Calculated properties

* K2HgBiF6 (Fm-3m, no. 225): optB88-vdW calculated band gap 0.00 eV
* Co2NiAg (R3m, no. 160): MACE-MPA-0 (machine-learned potential) volume 12.8 Å³/atom
* PtPd2Ni3Si3 (Amm2): MACE-MPA-0 (machine-learned potential) shear modulus (Hill average) 60.76 GPa, Young's modulus (Hill average) 164.0 GPa, Poisson's ratio (Hill average) 0.349, longitudinal speed of sound in a polycrystal 5.212 km/s, transverse speed of sound in a polycrystal 2.508 km/s, elastic Debye temperature 359.2 K
* Bi2Sb2S3Se3 (R3m), at 3 GPa: PBE+D3(BJ) calculated smallest direct gap 0.156 eV
* B6N5P (Amm2, no. 38): PBE+D3 calculated smallest direct gap 1.141 eV
* RbSrLaTeO6 (F-43m, no. 216): GW (G0W0@PBE) calculated smallest direct gap 5.074 eV
* MnWF6 (R-3, no. 148), (0001) in-plane biaxial strain of -1.6%: DFT-PBE density of states within about 0.2 eV of the Fermi level 0.817 states/eV per atom, spin polarisation near the Fermi level -100 %, largest spin moment on one atom 4.517 μB
* SSeI4 (Cmmm, no. 65): DFT (LDA) calculated smallest direct gap 0.676 eV
* rock-salt tin telluride: DFT-PBEsol volume 30.9 Å³/atom [experiment: volume 31.55 Å³/atom (diffraction)]
* ScBi2BO6 (R3, no. 146): LAK (remark: doubtful: it includes the strain energy of another functional's geometry) formation energy -2.24 eV/atom
* ZrGa2-type TiAl2, uniaxial [001] strain of +0.75%: DFT-PBE volume 16.0 Å³/atom [experiment: unstrained TiAl2 (Cmmm): volume 16.09 Å³/atom (diffraction)]
* TiGe2O6 (C2, no. 5): MACE-MPA-0 (machine-learned potential) bulk modulus 24 GPa